Calculated properties

With PET-OMAD-S (machine-learned potential), we obtain for matlockite-type BaFCl (1.5 GPa) a polycrystalline shear modulus in the Voigt-Reuss-Hill approximation of 20.39 GPa, a modulus of elasticity (Hill average) of 54.19 GPa, an elastic stiffness coefficient c11 of 80.70 GPa, an elastic stiffness coefficient c12 of 34.28 GPa, an elastic stiffness coefficient c13 of 42.70 GPa and an elastic stiffness coefficient c33 of 73.02 GPa. Experimentally, BaFCl (P4/nmm) at ambient pressure has a C11 of 71.9 GPa (sound velocities), a C12 of 28.2 GPa (sound velocities), a C13 of 31.9 GPa (sound velocities) and a C33 of 65.6 GPa (sound velocities). With PBEsol, we obtain for KTaO3 (Pm-3m) (at 4 GPa) a polycrystalline shear modulus in the Voigt-Reuss-Hill approximation of 134.2 GPa, a modulus of elasticity (Hill average) of 335.0 GPa, an elastic stiffness coefficient c11 of 493.4 GPa, an elastic stiffness coefficient c12 of 85.84 GPa and an elastic stiffness coefficient c44 of 100.9 GPa. As measured, KTaO3 (Pm-3m) at ambient pressure has a shear modulus of 124 GPa, a Young's modulus of 316 GPa and a C11 of 393.6 GPa. As measured, KTaO3 (cubic perovskite, Pm-3m) at ambient pressure has a C12 of 102.7 GPa (single crystal, Brillouin scattering). As measured, KTaO3 (cubic, Pm-3m) at ambient pressure has a C44 of 109 GPa (single crystal, 298 K). With PET-OMAD-S (machine-learned potential), we obtain for wurtzite zinc telluride a polycrystalline shear modulus in the Voigt-Reuss-Hill approximation of 23.25 GPa, a modulus of elasticity (Hill average) of 60.09 GPa, an elastic stiffness coefficient c11 of 81.65 GPa, an elastic stiffness coefficient c12 of 36.80 GPa, an elastic stiffness coefficient c13 of 25.94 GPa and an elastic stiffness coefficient c33 of 93.84 GPa. As measured, ZnTe (F-43m) has a shear modulus of 23.4 GPa and a Young's modulus of 61 GPa (literature aggregate value). Calculations on AgRbBr2 (P4/mmm, no. 123) with PBEsol yield a polycrystalline shear modulus in the Voigt-Reuss-Hill approximation of 8.82 GPa, a modulus of elasticity (Hill average) of 23.64 GPa, a highest zone-center phonon frequency of the computed cell of 169.9 cm-1, a polycrystalline Poisson's ratio ν (Hill average) of 0.341, a polycrystalline longitudinal sound velocity of 2.765 km/s and a transverse sound velocity v_t of the polycrystalline aggregate of 1.360 km/s.